Compound	Symmetry	Case	Theory	Result	experiment
LiLuS2	R-3m, no. 166	-	r²SCAN	cell length a 3.818 Å; unit-cell edge length c 18.44 Å	a = 3.813, c = 18.41 Å
Cs2RbAsF6	Fm-3m, no. 225	-	HSE	cell length a 9.509 Å; density 4.173 g/cm^3; mean distance to the closest neighbouring atom 2.384 Å; minimum interatomic distance 2.056 Å	-
Ba2Ag4Sn3Bi	P-4m2	-	r²SCAN	cell length a 4.870 Å; unit-cell edge length c 11.61 Å	-
CaY2ZrO6	R3	Ba substituting for Y (site 2 of 2), 1 in 8	r²SCAN	cell length a 5.746 Å; unit-cell edge length c 15.05 Å; average bond length at the dopant site (6 nearest neighbors) 2.613 Å; per-atom volume change ΔV/V0 2.028 %	-
La6BiSb3Te2	P-1, no. 2	substitutional yttrium impurity at the lanthanum site (next to 1 Bi, 3 Sb and 2 Te), 1 of 18 replaced	r²SCAN	cell length a 4.625 Å; b-axis length 9.253 Å; unit-cell edge length c 10.34 Å; average bond length at the dopant site (6 nearest neighbors) 3.195 Å; per-atom volume change ΔV/V0 -0.780 %	-
Ba2SrV2O8	R-3m, no. 166	-	HSE	cell length a 5.762 Å; unit-cell edge length c 20.96 Å	-
HgB4O7	Pmn21, no. 31	substitutional aluminum impurity at the mercury site, 1 of 4 replaced	r²SCAN	cell length a 10.85 Å; b-axis length 4.413 Å; unit-cell edge length c 4.213 Å; per-atom volume change ΔV/V0 2.592 %	-
PbSn4Te5	C2/m, no. 12	substitutional silver impurity at the tin site (site 2 of 2), 1 of 12 replaced	GGA-PBEsol	cell length a 7.637 Å; b-axis length 4.429 Å; unit-cell edge length c 18.44 Å; average bond length at the dopant site (6 nearest neighbors) 3.005 Å; per-atom volume change ΔV/V0 -2.139 %	-
MgCd3Te4	Pm, no. 6	-	r²SCAN	cell length a 7.561 Å; b-axis length 4.625 Å; unit-cell edge length c 7.986 Å	-
In4N3P	Pm, no. 6	-	r²SCAN	cell length a 6.012 Å; b-axis length 3.681 Å; unit-cell edge length c 6.433 Å	-
Ga5P3Sb2	Imm2, no. 44	-	HSE	cell length a 4.051 Å; b-axis length 20.34 Å; unit-cell edge length c 5.700 Å; density 4.845 g/cm^3; mean distance to the closest neighbouring atom 2.415 Å; minimum interatomic distance 2.359 Å	-
In7P6As	Imm2	Si substituting for In (site 3 of 4), 1 in 14	r²SCAN	cell length a 4.208 Å; b-axis length 29.16 Å; unit-cell edge length c 5.886 Å; average bond length at the dopant site (4 nearest neighbors) 2.354 Å; per-atom volume change ΔV/V0 -1.252 %	-